Sc$_4$AsS$_4$ (space group C2/m) by r²SCAN+D3(BJ)-ATM → V/N 20.1 Å³/atom
BaCu2O4 (space group I41/a) by DFT (r2SCAN) → V/N 13.3 Å³/atom
Ni3Se4 (space group Fd-3m) by DFT-PBEsol → V/N 17.0 Å³/atom [lab value: Ni3Se4 (C2/m): volume = 16.79 Å³/atom (diffraction)]
LuTaSe$_4$ (space group P2/c) by MACE-MPA-0 (machine-learned potential) → V/N 24.4 Å³/atom